Simulation summary

Calculations on MgY2GeO6 in R-3 with MS1 yield a volume of 11.0 Å³ per atom.

Calculations on cubic silver vanadium telluride Ag$_{3}$VTe$_{4}$ in P$\bar{4}$3m, No. 215 (+2% biaxial strain in the (110) plane, other dimensions held) with PET-OMat-S (machine-learned potential) (remark: without LO-TO splitting) yield a top optical phonon of 255 cm⁻¹.

In the lab, Ba2LaO6Ru (P-1) shows an ordered moment of 1.96 μB (powder, for Ru, neutron diffraction). Calculations on Ba₂LaO₆Ru in R3̄ with HISS (remark: not the ground state) yield a largest spin moment on one atom of 1.977 μB.

With mBEEF, we obtain for CsH2I in Pmmn (+1.6% biaxial strain in the (001) plane) a calculated band gap of 5.20 eV.